As measured, CaTe (Fm-3m) has an optical gap of 4.1 eV. At the r2SCAN level, calcium telluride (CaTe) (space group P6$_3$/mmc) shows a calculated energy gap of 2.3 eV.

Measurements on ZrRuSi (P-62m) at ambient pressure find a volume of 15.78 Å³/atom (diffraction). According to MACE-MPA-0 (machine-learned potential), ZrRuSi (space group P$\bar{6}$2m) (at 12 GPa) has an average volume per atom of 15 A^3/atom.